According to BLYP, BiGaIn6 in P4/mmm, no. 123 has a volume of 31.5 Å³/atom.

At the r2SCAN level, NiCuAl in Imma (at 3 GPa) shows a volume of 12.1 Å³/atom.

According to PET-OMat-S (machine-learned potential), Ag2PbS3 in Cc has a volume of 26.0 Å³/atom.

At the PET-OMat-S (machine-learned potential) level, Co4Ni3Pt in P3m1, no. 156 shows a volume of 11.7 Å³/atom.

At the MACE-MPA-0 (machine-learned potential) level, RuNi2Al3 in P-3m1 (+0.75% biaxial strain in the (11-20) plane) shows a volume of 12.8 Å³/atom.

At the LDA level, LiCuSe in P63/mmc shows a volume of 15.7 Å³/atom.

According to PBEsol, CaFeP2Rh in C2, no. 5 (remark: doubtful: it relaxed to a cell whose proportions differ from the given one's by over 8%) has a volume of 14.6 Å³/atom.

Experimentally, C16H12N2O8PtS4 (P-1) at ambient pressure has a volume of 11.49 Å³/atom (173 K, diffraction). At the HSE06+D3(BJ) level, C16H12N2O8PtS4 in P-1, no. 2 (under 4 GPa) (remark: doubtful: the cell isn't fully relaxed) shows a volume of 9.6 Å³/atom.

At the SOGGA level, Nb3Pt2 in I4/mmm, no. 139 shows a volume of 16.5 Å³/atom.

According to MACE-MPA-0 (machine-learned potential), Nb4CoPtAl6 in P-3m1 (-0.8% biaxial strain in the (0001) plane) has a volume of 15.4 Å³/atom.

According to PET-OMat-S (machine-learned potential), Mo5Ta2 in R-3m, no. 166 (biaxially strained by +2% in the (10-10) plane) has a volume of 16.7 Å³/atom.

According to PBEsol, Mg2SnY3 in P-3m1, no. 164 has a volume of 25.8 Å³/atom.

At the r2SCAN level, Al2MnO6Ti in R3, no. 146 (biaxially strained by +0.5% in the (0001) plane) (remark: not the ground state) shows a volume of 9.5 Å³/atom.

According to PBEsol, C3CdTi4 in P63/mmc, no. 194 has a volume of 12.3 Å³/atom.

According to r2SCAN, BaIn4O8Sr in Pm, no. 6 (under 8 GPa) has a volume of 14.4 Å³/atom.

At the PBEsol level, FeNb3Ru2Ti6 in Cmmm, no. 65 shows a volume of 15.3 Å³/atom.

According to rVV10, MoTe6V2 in C2/m, no. 12 (+0.75% uniaxial strain parallel to [100]) has a volume of 26.2 Å³/atom.

According to r2SCAN+D4, BTe in Fmm2, no. 42 has a volume of 21.1 Å³/atom.

According to r2SCAN, GeIn2O2 in I4/mmm, no. 139 has a volume of 16.4 Å³/atom.

According to Stillinger-Weber (force field), Hg7Se5Te2 in R3m has a volume of 29.7 Å³/atom.

According to r2SCAN, SrMnWO6 in P312 has a volume of 13.3 Å³/atom.

According to r2SCAN, IrMo2Pt5 in Amm2, no. 38 (biaxially strained by -1% in the (001) plane) has a volume of 15.0 Å³/atom.

At the PBEsol level, Co4NiRu in P-6m2, no. 187 shows a volume of 11.0 Å³/atom.

At the MACE-MPA-0 (machine-learned potential) level, Al3FeZr2 in P63/mmc, no. 194 (remark: not the ground state) shows a volume of 16.5 Å³/atom.